- Ga5P2As3 (space group Imm2): PET-OMAD-S+D3(BJ) (machine-learned potential) volume 21.0 Å³/atom
- Au2InSn3 (space group P-6m2), Sb substituting for Sn (site 4 of 4), 1 in 18: PET-OMat-S (machine-learned potential) substitution energy 0.40 eV
- V4AuCuC2 (space group P-6m2), Ni substituting for Cu, 1 in 4: hybrid DFT (HSE06) substitution energy -0.26 eV
- In4Sn (space group C2/m): DFT-PBEsol (remark: doubtful: the k-mesh, or the interpolation on it, may be too coarse) lattice constant a 9.333 Å, lattice constant b 9.175 Å, lattice constant c 6.334 Å
- In2CuNi2 (space group P-3m1, #164): DFT (r2SCAN) density of states within about 0.4 eV of the Fermi level 0.572 states/eV per atom
- K3Ir2O6 (space group R-3), neutral Ir vacancy (site 2 of 3), 44-atom cell: DFT (r2SCAN) (remark: doubtful) net spin moment of the cell 3 μB
- Mo2TaTi(110) surface (space group P4mm, #99), thickness t = 6.7 Å: HISS calculated band gap 0.00 eV
- Ta2RuRhGaAl (space group Amm2): HISS volume 14.9 Å³/atom
- Ni5CoFe6 (space group P4/mmm, #123), Ru at the Co position, 1-in-4 replacement: DFT (r2SCAN) substitution energy 0.72 eV
- MnTi4Se8 (space group I-4m2, #119), neutral Ti vacancy defect, supercell size: 26 atoms: DFT-PBEsol density of states within about 0.4 eV of the Fermi level 0.388 states/eV per atom, spin polarisation near the Fermi level 27.95 %, net spin moment of the cell 9.749 μB, largest spin moment on one atom 3.869 μB
- ramsdellite-type TiO2, Cr at the Ti position, 1-in-8 replacement: r²SCAN+rVV10 net spin moment of the cell 2 μB, largest spin moment on one atom 1.735 μB
- AgScF4(110) surface (space group P2_1/c, #14), thickness t = 9.7 Å: DFT-PBEsol electron affinity 4.24 eV
- GaZn2Ti3(100) surface (space group Cmmm, #65), thickness t = 7.9 Å: hybrid DFT (HSE06) density of states within about 0.2 eV of the Fermi level 0.741 states/eV per atom
- AgP2VS6 (space group P2/c, #13), ultrathin sheet, 2L: r²SCAN+D3(BJ) (remark: not the ground state) magnetic moment 0.20 μB/atom
- Ag3PS4 (space group Pmn2_1, #31), Co at the P position, 1-in-4 replacement: DFT (r2SCAN) lattice constant a 7.681 Å, lattice constant b 6.832 Å, lattice constant c 6.531 Å, mean distance from the doped site to its 4 nearest neighbours 2.087 Å, change in volume per atom -0.209 %
- MgGeP2O8 (space group C2/m, #12), neutral antisite Mg on the Ge sublattice, supercell size: 48 atoms: HISS calculated widest gap near the Fermi level 4.638 eV, calculated gap between filled and empty levels 1.755 eV, net spin moment of the cell 2 μB, largest spin moment on one atom 0.545 μB
- alpha-Co(0001) surface (space group P6_3/mmc, #194), thickness t = 6.0 Å: DFT (LDA) work function 5.41 eV [experimental value: work function = 5.1 eV (hcp, (0001) face, 300 K, photoemission)]
- Sc3InZn2N2 (space group Amm2): DFT (r2SCAN) volume 15.7 Å³/atom
- Al9Rh2Cu4 (space group R3, #146): DFT (r2SCAN) volume 14.9 Å³/atom
- Y2C3N6 (space group C2/m), Sn substituting for Y, 1 in 6: DFT-PBEsol substitution energy 6.39 eV
- Pt4NiCu4, (001) film, about 7 Å thick (on the ordered crystal's own axes), with Ag for the outermost Cu: LDA (VWN) density of states within about 0.2 eV of the Fermi level 1.005 states/eV per atom
- LiNbO3-type TiMgO3 (space group R3c, #161), Cr at the Ti position, 1-in-8 replacement: hybrid DFT (HSE06) (remark: doubtful) calculated widest gap near the Fermi level 2.539 eV [experimental value: undoped TiMgO3 (R-3): band gap = 3.7 eV (298 K)]
- Cd3Hg2Se5 (space group R3m), (11-20) surface, 8.6 Å film: AM05 ionization potential 5.38 eV
- Sr8AuP5 (space group I-4), O substituting for P (site 2 of 2), 1 in 10: DFT (r2SCAN) net spin moment of the cell 1 μB, largest spin moment on one atom 0.117 μB
- Nb (space group P6_3/mmc, #194), substitutional Mo atom (16-fold site), 1-in-36 replacement: r²SCAN+rVV10+SOC density of states within about 0.4 eV of the Fermi level 0.763 states/eV per atom
- Cu2AuSiS4 (space group I-42m, #121), neutral antisite Si on the S sublattice, 32-atom host supercell, chemical potentials taken from the elemental phases: PET-OMat-S (machine-learned potential) formation energy 1.74 eV
- AuRbO (space group I4/mmm, #139): DFT-PBEsol bulk modulus 30 GPa
- Tl2NaKO2(010) surface (space group Cm, #8), thickness t = 5.3 Å: HISS calculated smallest direct gap 1.634 eV
- Rh3Ca2P (space group R-3m, #166), Ni at the Rh position, 1-in-12 replacement: hybrid DFT (HSE06) substitution energy 0.73 eV
- CoAgF4 (space group Cmmm, #65): hybrid DFT (HSE06) (remark: not the ground state) lattice constant a 7.429 Å, lattice constant b 7.509 Å, lattice constant c 3.102 Å, density 4.659 g/cm³, mean distance to the nearest neighbour 1.982 Å, shortest distance between two atoms 1.813 Å
- Al2Cu3Ti (space group P6_3/mmc, #194): PBEsol+DMFT largest lasting moment of a d shell in the paramagnet 0.262 μB, largest instantaneous moment of a d shell 1.696 μB, mass enhancement of the quasiparticles 1.163
- Sc3Se(100) surface (space group I-4, #82), thickness t = 11.0 Å: DFT (r2SCAN) density of states within about 0.2 eV of the Fermi level 1.108 states/eV per atom